## AsB3GaN3 in Cm, under 2 GPa
rev-vdW-DF2 results
a-axis length: 13.61 Å
lattice constant b: 2.843 Å
c: 5.088 Å
density: 3.925 g/cm³
mean NN distance: 1.568 Å
shortest N–neighbor distance in the first coordination shell: 1.423 Å

## CoB in Pnma
DFT (r2SCAN) results
mean atomic volume: 7.6 Å3/atom
lab value: volume 7.86 Å³/atom (diffraction)

## Ca2FMnO3 in P4/nmm
PBE+U results
mean atomic volume: 13.0 Å3/atom

## AlPS2Te2 in C2, (001) plane strained biaxially by +3%
PBE+D3(BJ) results
lowest optical-branch frequency at the BZ center (negative for an imaginary mode): 44.22 cm-1

## ordered In0.25Ga0.75Se in Cm, (100) plane strained biaxially by +0.8%
rev-vdW-DF2 results
computed lowest direct bandgap: 0.261 eV

## HgSeSn2Te2 in P3m1
DFT-PBE results
ΔEf: -0.22 eV atom⁻¹

## AlBiLa2O6 in P-6m2
DFT (r2SCAN) results
remark: doubtful
average electron effective mass: 2.89 m₀

## ordered MgPb2S2.5Se0.5 in P3m1
DFT-PBE results
average electron effective mass: 0.55 m₀

## 3C-metallic silver
GFN1-xTB (tight binding) results
mean atomic volume: 18.9 Å3/atom
lab value: volume 16.87 Å³/atom (diffraction)

## PtPdS4, sheet, -3% biaxial strain in its plane
DFT-PBE results
electron affinity χ: 5.06 eV

## InSe, sheet, +2% biaxial strain in its plane
DFT (LDA) results
computed electronic band gap: 1.28 eV

## rock-salt titanium(III) nitride in Fm-3m, uniaxial strain ε = -2% along [001]
DFT-PBEsol results
density: 5.599 g/cm³
mean NN distance: 2.061 Å
shortest Ti–neighbor distance in the first coordination shell: 2.061 Å
distance from titanium to the furthest atom in its first coordination sphere: 2.110 Å
mean ε_trans: 0.325 %
lab value: unstrained TiN (cubic, Fm-3m): density 5.4 g/cm³ (293 K)

## LaGaO3 (lanthanum gallium oxide) in P63/mmc
SevenNet-l3i5 (machine-learned potential) results
ΔEf: -2.61 eV atom⁻¹

## Cs2LiGaCl6 in P4/mmm
PET-OMat-S (machine-learned potential) results
remark: without LO-TO splitting
maximum zone-center phonon frequency (no LO-TO splitting): 372 cm-1

## B2Rh6Sn5 in P-62m, +1.6% uniaxial deformation along [11-20], cell otherwise fixed
SevenNet-l3i5 (machine-learned potential) results
elastic strain energy: 2.411 meV/atom
longitudinal stress in uniaxial tension (+) or compression (−): 2.807 GPa

## CrBr3 (chromic bromide), free-standing 2D crystal
DFT-PBE results
remark: without LO-TO splitting
maximum zone-center phonon frequency (no LO-TO splitting): 294 cm-1